DFT results

Crystal & Space group & System & experiment & Functional & Remark & Result \\
\hline
tetragonal RbInH$_4$ & #119 & - & - & DFT (PBEsol) & - & hole eff. mass (directional harmonic avg.) 0.828 mₑ \\
orthorhombic AlInAsSb & #25 & in the unit cell of AlInPSb & - & MACE-MPA-0 (machine-learned potential) & - & wavenumber of the lowest-lying optical phonon at the Brillouin zone centre (negative if imaginary) 49.42 cm⁻¹ \\
cubic BaBrI & #216 & - & - & rVV10 & without LO-TO splitting & highest optical phonon frequency at Γ 96 cm⁻¹ \\
TiWSi4 & Amm2 & -2.4% biaxial strain in the (001) plane & - & PET-OMat-S (machine-learned potential) & - & elastic strain energy 14.47 meV per atom; avg. in-plane stress (+ = tension) -6.825 GPa \\
InGaP2 & Pmn21 & +3% shear strain between [001] and [100] & unstrained InGaP2 (phase not stated): band gap 1.8 eV & HSE06@PBE & - & computed band gap E$_g$ 1.7 eV \\
Cu3Au-type VIr$_3$ & - & - & - & DFT (PBEsol) & - & formation energy per atom -0.5 eV atom⁻¹ \\
orthorhombic Cd$_3$SeTe$_2$ & #44 & (001)-plane biaxial strain: +0.75% & - & DFT (PBEsol) & - & mean atomic volume 32 Å^3/atom \\
hexagonal HfGa$_2$ & #191 & - & - & DFT (PBE) & - & bulk resistivity × MFP, basal plane 20.06 10⁻¹⁶ Ω m²; ρλ product along [001] 6.854 10⁻¹⁶ Ω m² \\
tetragonal TiAlC$_2$ & #123 & - & - & PET-OMAD-S (machine-learned potential) & - & formation energy per atom -0.1 eV atom⁻¹ \\
HfSnS$_4$ & - & 2D form & - & DFT (PBEsol) & - & electron affinity (EA) 6.3 eV \\
monoclinic SrMgTe$_4$ & #14 & - & - & DFT (PBE) & - & average Sr-site bond length (6 nearest neighbors) 3.352 Å \\
double perovskite Ca$_2$TiSiO$_6$ & - & - & volume 10.17 Å³/atom (diffraction) & rigid-ion Morse (force field) & - & mean atomic volume 10 Å^3/atom \\
tetragonal KLaZr$_2$O$_6$ & #121 & - & - & DFT (PBEsol) & - & hole eff. mass (directional harmonic avg.) 1.293 mₑ \\
PbZr2CGe2 & I-4m2 & - & - & DFT (PBEsol) & doubtful & density of electronic states g(E) within roughly 0.2 eV on either side of the Fermi level 0.474 states/eV per atom \\
trigonal KLiSO & #156 & - & - & revPBE & - & hole eff. mass (directional harmonic avg.) 2.238 mₑ \\
monoclinic SnC$_2$O$_6$ & #5 & - & - & mBJ & - & computed E$_g$ (direct) 5.028 eV \\